How well do first-principles methods describe C26H10F2N4S2 (P-1)?

Volume
- measured: 11.63 Å³/atom (298 K, diffraction)
- calculated, HSE06+D3: 11.5 Å³/atom
- calculated, rVV10: 11.01 Å³/atom
- calculated, r²SCAN+rVV10: 10.86 Å³/atom